KScSn$_2$O$_6$ (No. 38) was studied in DFT (r2SCAN), where its volumetric mass density equals 5.219 g cm⁻³, its ⟨d$_{NN}$⟩ equals 2.094 Å, its unit-cell edge length a equals 8.048 Å, its b-axis length equals 5.641 Å, its cell length c equals 5.852 Å and its mean bond length between the Sn site and its 6 nearest neighbours equals 2.049 Å. Mn$_2$Cu$_3$Ni$_3$ (No. 115) was studied in DFT (PBE), where its volumetric mass density equals 8.281 g cm⁻³, its ⟨d$_{NN}$⟩ equals 2.561 Å, its unit-cell edge length a equals 3.634 Å, its cell length c equals 7.238 Å and its mean bond length between the Cu site and its 12 nearest neighbours equals 2.567 Å. Within DFT (PBE), In$_2$TeS (No. 8) is found to have a volumetric mass density of 5.304 g cm⁻³, a ⟨d$_{NN}$⟩ of 2.665 Å, a unit-cell edge length a of 10.26 Å, a b-axis length of 8.498 Å, a cell length c of 12.28 Å and a β angle of the conventional unit cell of 114.4 °. TaMoSe$_2$Te$_2$ (No. 156) was studied in r2SCAN+D3(BJ), where its volumetric mass density equals 8.020 g cm⁻³, its ⟨d$_{NN}$⟩ equals 2.629 Å, its unit-cell edge length a equals 3.493 Å, its cell length c equals 13.52 Å and its mean bond length between the Mo site and its 6 nearest neighbours equals 2.640 Å. Within DFT (PBE), Hf$_3$Si$_3$N$_8$ (No. 146) is found to have a volumetric mass density of 7.275 g cm⁻³, a ⟨d$_{NN}$⟩ of 1.816 Å, a unit-cell edge length a of 9.265 Å, a cell length c of 6.740 Å and a mean bond length between the Hf site and its 4 nearest neighbours of 2.100 Å. LaPd$_2$Si$_2$ (No. 139) was studied in DFT (PBEsol), where its volumetric mass density equals 7.598 g cm⁻³, its ⟨d$_{NN}$⟩ equals 2.596 Å, its unit-cell edge length a equals 4.246 Å, its cell length c equals 9.890 Å and its mean bond length between the La site and its 16 nearest neighbours equals 3.246 Å. In the lab, LaPd2Si2 (I4/mmm) shows a = 4.284, c = 9.862 Å (ThCr2Si2-type tetragonal, powder X-ray diffraction). ThPt$_3$ (No. 221) was studied in DFT (r2SCAN), where its volumetric mass density equals 18.10 g cm⁻³, its ⟨d$_{NN}$⟩ equals 2.982 Å, its unit-cell edge length a equals 4.217 Å and its mean bond length between the Pt site and its 12 nearest neighbours equals 2.982 Å. Pb$_2$TiNbO$_6$ (No. 123) was studied in DFT (LDA), where its volumetric mass density equals 8.819 g cm⁻³, its ⟨d$_{NN}$⟩ equals 2.111 Å, its unit-cell edge length a equals 3.943 Å, its cell length c equals 7.885 Å and its mean bond length between the Nb site and its 6 nearest neighbours equals 1.976 Å. Within PBE+D3(BJ), InS (P-6m2) is found to have a volumetric mass density of 4.651 g cm⁻³, a ⟨d$_{NN}$⟩ of 2.534 Å, a unit-cell edge length a of 3.882 Å, a cell length c of 16.07 Å and a shortest In–X distance (X any atom) of 2.533 Å. In experiments on InS (Pnnm), the density is 5.18 g/cm³. Within DFT (PBEsol), Mg3CdHg4O8 (Pm) is found to have a volumetric mass density of 7.800 g cm⁻³, a ⟨d$_{NN}$⟩ of 2.046 Å, a unit-cell edge length a of 5.980 Å, a b-axis length of 3.405 Å, a cell length c of 11.97 Å and a β angle of the conventional unit cell of 102.9 °. Within DFT (PBEsol), MnTi$_2$PbO$_6$ (No. 146) is found to have a volumetric mass density of 6.557 g cm⁻³, a ⟨d$_{NN}$⟩ of 1.965 Å, a unit-cell edge length a of 5.375 Å, a cell length c of 13.78 Å and a mean bond length between the Pb site and its 6 nearest neighbours of 2.534 Å. AgAuCl$_2$ (No. 156) was studied in PBE+D3(BJ), where its volumetric mass density equals 6.674 g cm⁻³, its ⟨d$_{NN}$⟩ equals 2.616 Å, its unit-cell edge length a equals 4.031 Å, its cell length c equals 13.29 Å and its mean bond length between the Cl site and its 4 nearest neighbours equals 2.676 Å. Ge2ScSbTe5 (R3m) was studied in r2SCAN+rVV10, where its volumetric mass density equals 5.876 g cm⁻³, its ⟨d$_{NN}$⟩ equals 2.873 Å, its unit-cell edge length a equals 4.151 Å, its cell length c equals 53.97 Å and its mean bond length between the Sc site and its 6 nearest neighbours equals 2.936 Å. RhCoAu$_2$ (No. 12) was studied in DFT (PBEsol), where its volumetric mass density equals 15.68 g cm⁻³, its ⟨d$_{NN}$⟩ equals 2.703 Å, its unit-cell edge length a equals 9.067 Å, its b-axis length equals 2.787 Å, its cell length c equals 4.749 Å and its β angle of the conventional unit cell equals 101.2 °. Bi$_4$SbO$_4$I (No. 12) was studied in DFT (PBEsol), where its volumetric mass density equals 9.374 g cm⁻³, its ⟨d$_{NN}$⟩ equals 2.497 Å, its unit-cell edge length a equals 13.35 Å, its b-axis length equals 3.937 Å, its cell length c equals 8.101 Å and its β angle of the conventional unit cell equals 107.0 °. TaRu3C4 (Cmmm) was studied in DFT (PBE), where its volumetric mass density equals 10.72 g cm⁻³, its ⟨d$_{NN}$⟩ equals 2.161 Å, its unit-cell edge length a equals 5.904 Å, its b-axis length equals 8.741 Å, its cell length c equals 3.193 Å and its mean bond length between the Ru site and its 6 nearest neighbours equals 2.167 Å. AlAs (Pa-3) was studied in DFT (PBEsol), where its volumetric mass density equals 4.039 g cm⁻³, its ⟨d$_{NN}$⟩ equals 2.428 Å, its unit-cell edge length a equals 6.946 Å and its mean bond length between the Al site and its 4 nearest neighbours equals 2.485 Å. Experimentally, AlAs (zincblende, F-43m) has a density of 3.74 g/cm³ (300 K). BiScAl2O6 (I-42m) was studied in DFT (PBEsol), where its volumetric mass density equals 6.701 g cm⁻³, its ⟨d$_{NN}$⟩ equals 1.965 Å, its unit-cell edge length a equals 5.190 Å, its cell length c equals 7.432 Å and its mean bond length between the Bi site and its 20 nearest neighbours equals 2.857 Å. AuBiSn$_2$O$_6$ (No. 25) was studied in DFT (PBE), where its volumetric mass density equals 8.490 g cm⁻³ and its ⟨d$_{NN}$⟩ equals 2.098 Å. Within DFT (r2SCAN), A15 Nb3Ge (Pm-3n) is found to have a volumetric mass density of 8.574 g cm⁻³, a ⟨d$_{NN}$⟩ of 2.648 Å, a unit-cell edge length a of 5.144 Å and a mean bond length between the Nb site and its 14 nearest neighbours of 2.989 Å. Experiment gives it a density of 8.47 g/cm³ (β-W type, X-ray density) and a = 5.142 Å (A15, unirradiated, as-deposited, partially disordered). MnFePd$_6$ (No. 123) was studied in DFT (PBEsol), where its volumetric mass density equals 11.01 g cm⁻³, its ⟨d$_{NN}$⟩ equals 2.699 Å, its unit-cell edge length a equals 5.425 Å, its cell length c equals 3.839 Å and its mean bond length between the Pd site and its 12 nearest neighbours equals 2.713 Å. Be3C2Ge (P63/mmc) was studied in DFT (PBEsol), where its volumetric mass density equals 3.968 g cm⁻³, its ⟨d$_{NN}$⟩ equals 1.966 Å, its unit-cell edge length a equals 3.064 Å, its cell length c equals 12.73 Å and its first-shell ⟨d⟩ at the Be site equals 1.948 Å. Lu$_3$CuS$_3$Te$_2$ (No. 189) was studied in DFT (PBE), where its volumetric mass density equals 4.762 g cm⁻³, its ⟨d$_{NN}$⟩ equals 2.483 Å, its unit-cell edge length a equals 9.380 Å, its cell length c equals 4.301 Å and its mean bond length between the Lu site and its 2 nearest neighbours equals 2.517 Å. Pt2Ir2GeSi3 (Pm) was studied in DFT (PBE), where its volumetric mass density equals 12.64 g cm⁻³, its ⟨d$_{NN}$⟩ equals 2.427 Å, its unit-cell edge length a equals 5.523 Å, its b-axis length equals 3.601 Å, its cell length c equals 6.154 Å and its β angle of the conventional unit cell equals 90.19 °. Within DFT (LDA), Au (Fm-3m) is found to have a volumetric mass density of 19.36 g cm⁻³. Experimentally, it has a density of 19.31 g/cm³ (fcc). Within DFT (PBEsol), Hf$_2$SiO (No. 166) is found to have a volumetric mass density of 11.08 g cm⁻³, a ⟨d$_{NN}$⟩ of 2.395 Å, a unit-cell edge length a of 3.450 Å, a cell length c of 17.50 Å and a mean bond length between the Si site and its 6 nearest neighbours of 2.649 Å. hexagonal close-packed rhenium was studied in DFT (r2SCAN), where its volumetric mass density equals 21.03 g cm⁻³, its ⟨d$_{NN}$⟩ equals 2.743 Å, its unit-cell edge length a equals 2.756 Å, its cell length c equals 4.469 Å and its mean bond length between the Re site and its 12 nearest neighbours equals 2.750 Å. Measurements on it find a density of 21.02 g/cm³ (hcp, 293 K) and a = 2.76, c = 4.458 Å (293 K). Within DFT (PBEsol), ZrHfCN (No. 160) is found to have a volumetric mass density of 10.19 g cm⁻³, a ⟨d$_{NN}$⟩ of 2.281 Å, a unit-cell edge length a of 3.240 Å, a cell length c of 15.89 Å and a mean bond length between the Zr site and its 6 nearest neighbours of 2.308 Å. Pb$_7$S$_2$Se$_5$ (No. 166) was studied in DFT (PBE), where its volumetric mass density equals 7.768 g cm⁻³, its ⟨d$_{NN}$⟩ equals 3.066 Å, its unit-cell edge length a equals 4.352 Å, its cell length c equals 74.64 Å and its mean bond length between the Pb site and its 6 nearest neighbours equals 3.078 Å. Within DFT (PBE), indium tantalate (No. 115) is found to have a volumetric mass density of 8.583 g cm⁻³, a ⟨d$_{NN}$⟩ of 2.040 Å, a unit-cell edge length a of 3.543 Å, a cell length c of 5.544 Å and a mean bond length between the In site and its 4 nearest neighbours of 2.111 Å. Sr$_3$Ti$_2$PbO$_9$ (No. 123) was studied in DFT (PBE), where its volumetric mass density equals 5.880 g cm⁻³, its ⟨d$_{NN}$⟩ equals 2.145 Å, its unit-cell edge length a equals 4.064 Å, its cell length c equals 12.14 Å and its mean bond length between the Pb site and its 6 nearest neighbours equals 2.093 Å. Pb$_3$HfTi$_2$O$_9$ (No. 6) was studied in DFT (PBEsol), where its volumetric mass density equals 8.802 g cm⁻³, its ⟨d$_{NN}$⟩ equals 2.025 Å, its unit-cell edge length a equals 5.744 Å, its b-axis length equals 3.980 Å, its cell length c equals 8.927 Å and its β angle of the conventional unit cell equals 106.0 °.